DFT results

formula & symmetry & case & theory & remark & result & experiment \\
\hline
SrRbCsSe$_2$O$_8$ & R3m, rhombohedral & - & r2SCAN+D3(BJ) & - & volume 16.8 Å³ per atom & - \\
Hf$_4$Al intermetallic & I4/m, tetragonal & - & r2SCAN+D3(BJ) & - & density of states within about 0.2 eV of the Fermi level 1.100 states/eV per atom & - \\
CaB$_2$Se$_4$ & Cccm, orthorhombic & - & r2SCAN & - & density 4.246 g/cm³; mean distance to the nearest neighbour 2.213 Å; lattice constant a 5.515 Å; lattice constant b 10.33 Å; lattice constant c 10.36 Å; mean distance from the Se site to its 2 nearest neighbours 2.073 Å & - \\
strontium carbonate & Imm2, orthorhombic & at the lattice parameters of BaCO$_3$ & r2SCAN+D3(BJ) & - & calculated band gap 4.46 eV & - \\
Hg$_4$SnSe$_4$Te & I$\bar{4}$m2, tetragonal & - & LDA & - & energy of formation -0.13 eV per atom & - \\
Zn$_4$Cd$_2$SeS$_5$ & P1, triclinic & - & MS-B86bl & doubtful: it includes the strain energy of another functional's geometry & energy of formation -0.64 eV per atom & - \\
Ba$_2$Al$_7$Sn intermetallic & P$\bar{4}$m2, tetragonal & at the lattice parameters of Ba$_2$Al$_7$Ge & HSE06 & - & density of states within about 0.2 eV of the Fermi level 0.199 states/eV per atom & - \\
CsBiS2 & R-3m & - & PBEsol & - & hole mass (harmonic mean over directions) 0.722 m_e; shear modulus (Hill average) 22.77 GPa; Young's modulus (Hill average) 57.68 GPa; elastic constant C11 71.43 GPa; elastic constant C12 20.12 GPa & - \\
CO2 & C2 & -2% biaxial strain in the (001) plane & PBEsol & - & volume 8.9 Å³ per atom & unstrained CO2 (Pa-3): volume = 14.82 Å³/atom (150 K, diffraction) \\
copper zirconium sulfide Cu$_4$ZrS$_4$ & I$\bar{4}$2m, tetragonal & - & r2SCAN & - & mean electron mass 0.82 electron masses & - \\
potassium strontium rhodium hydride KSrRhH$_6$ & F$\bar{4}$3m, cubic & - & r2SCAN & - & calculated smallest direct gap 3.373 eV & - \\
Ga$_2$In$_3$As$_4$Sb & R3m, rhombohedral & - & r2SCAN & - & energy of formation -0.32 eV per atom & - \\